First-principles data

## B1 zirconium mononitride, (110) slab, 9.7 Å slab
AM05 results
work function φ: 2.13 eV
experiment: ZrN (Fm-3m): work function = 3.9 eV

## AuIn4Ni [P4/mmm], neutral indium on the gold site, 24 atoms per supercell, pure elements as reference
r2SCAN+SOC results
defect formation energy: 1.20 eV

## Ba3NaNb2O9 [P-3m1], fluorine on the oxygen site (next to 2 Nb), substitution level 1/18
HSE06 hybrid DFT results
remark: doubtful: a missing or small moment may come from starting with too little spin, or none
electronic DOS in a window of about ±0.4 eV centered on the Fermi energy: 0.332 states/eV per atom

## AlRu4TaTi2 [P4/mmm], iron on the ruthenium site, substitution level 1/16
r2SCAN+rVV10 results
electronic DOS in a window of about ±0.4 eV centered on the Fermi energy: 0.168 states/eV per atom

## CdO3SnZn [P21/m], (010) slab, 8.8 Å slab
r2SCAN+D3(BJ) results
ionisation energy: 5.22 eV

## orthorhombic perovskite cadmium metastannate, bismuth on the cadmium site, substitution level 1/8
HSE06 hybrid DFT results
calculated width of the largest electronic gap close to EF: 2.091 eV
calculated HOMO-LUMO energy gap ΔEHL: 0.000 eV
experiment: undoped CdSnO3 (Pnma): band gap = 3.0 eV (powder)

## scandium dioxide [C2/m], (010) slab, 10.1 Å slab
DFT (PBEsol) results
conduction band minimum below the vacuum level: 1.80 eV

## Ga2NiRh3 [P4/mmm], tin on the gallium site, substitution level 1/8
r2SCAN meta-GGA results
electronic DOS in a window of about ±0.4 eV centered on the Fermi energy: 0.542 states/eV per atom
electron spin polarization in an energy window around EF: -46.26 %
total magnetic moment per cell: 6.464 μ_B
maximum spin magnetic moment on a single atom: 0.979 μ_B